Calculations on RuPt5 (space group P4/mmm) with HSE06 yield a computed band gap of 0.00 eV.
Calculations on a (100)-oriented film of barium aluminum sulfide (about 8 Å thick (on the ordered crystal's own axes), with O for the outermost S) with HSE06 yield a computed band gap of 4.24 eV.
Calculations on the (11-20) facet of CaLaNi₄Ge₂ (space group No. 187) (8.1 Å film) with r2SCAN+rVV10 yield a computed band gap of 0.00 eV.
With r2SCAN, we obtain for the (11-20) facet of CsNiCl3-type rubidium cobalt trichloride (6.9 Å film) (remark: doubtful: the run may have ended in a false, metastable or unconverged electronic or spin state) a computed band gap of 0.90 eV.
Calculations on TlSe-type thallium monosulfide with HSE06 yield a computed band gap of 1.31 eV. Measurements on it find a band gap of 0.96 eV (single crystal, thermal gap from intrinsic conductivity normal to the cleavage plane).
Calculations on BaMgAgGa (space group No. 160) with mBEEF yield a computed band gap of 0.00 eV.
With PBEsol, we obtain for the (10-11) surface of Au2SnSb2 (space group R-3m) (10.6 Å film) a computed band gap of 0.00 eV.
Calculations on a (110)-oriented film of TaNbVW (about 11 Å thick, with Mo for the outermost Nb) with HSE06 yield a computed band gap of 0.00 eV.
With optB88-vdW, we obtain for CuPt₂NiAl₄ (space group No. 47) a computed band gap of 0.00 eV.
Calculations on the (10-10) facet of Ir₅Co (space group No. 189) (4.0 Å film) with PBEsol (remark: not the ground state) yield a computed band gap of 0.00 eV.
With r2SCAN, we obtain for the (110) facet of MgNi₂Al (space group No. 225) (10.3 Å film) a computed band gap of 0.00 eV.
Calculations on TaNiGa (space group No. 189) with r2SCAN+rVV10 yield a computed band gap of 0.00 eV.
Calculations on the (001) facet of Sr₂La₂O₅ (space group No. 64) (13.6 Å film) with SOGGA yield a computed band gap of 2.66 eV.
Calculations on the (11-20) facet of SrCoGe₂ (space group No. 166) (4.0 Å film) with HSE06 yield a computed band gap of 0.00 eV.
With PBEsol, we obtain for a (11-20)-oriented film of gadolinium sesquioxide (about 7 Å thick, with La for the outermost Gd) a computed band gap of 2.52 eV.
Calculations on the (11-20) facet of Ga₂PAs (space group No. 166) (9.8 Å film) with HSE06 yield a computed band gap of 1.32 eV. Measurements on bulk Ga2PAs (alloy, F-43m) find a band gap of 2.0 eV (300 K).
With r2SCAN+rVV10+SOC, we obtain for CaAuAs (space group No. 187) a computed band gap of 0.00 eV.
With HSE06, we obtain for RbNaPtC6N6 (space group P312) a computed band gap of 7.10 eV.
With HSE06, we obtain for a (001)-oriented film of TaPt₂ (about 8 Å thick ({11-20} on the underlying hexagonal axes)) a computed band gap of 0.00 eV.
Calculations on the (001) facet of AuAsTe (space group No. 14) (12.9 Å film) with HSE06 yield a computed band gap of 0.00 eV.
Calculations on ZrCoCu₂ (space group No. 139) with HSE06 yield a computed band gap of 0.00 eV.
With HSE06, we obtain for Cr3CoTe8 (space group C2/m) a computed band gap of 0.00 eV.
Calculations on the (11-20) facet of Co₂PtTe₆ (space group No. 162) (10.0 Å film) with HSE03 yield a computed band gap of 0.00 eV.
Calculations on In2VFCl4 (space group P4/mmm) with PBEsol+DMFT yield a computed band gap of 0.59 eV.